We ran HSE06 on Rh4Ni5 (#139) (remark: doubtful: it includes the strain energy of another functional's geometry) and found that its formation energy from the elements is -0.09 eV/atom.
We ran GGA-PBEsol on the (010) surface of Cs2LiSb (Cmcm) (17.5 Å film) and found that its E_surf is 0.40 J m-2.
Measurements on BaSF (C2/m) find a band gap of 2.7 eV (optical reflectance). We ran HSE06 on BaSF (C2/m) and found that its computed largest spacing between adjacent energy levels near the Fermi level is 3.664 eV and its computed energy gap between occupied and unoccupied states is 3.664 eV.
We ran HSE06 on a VW(1 0 0) slab (#65) (4.6 Å film) and found that its workfunction is 3.76 eV.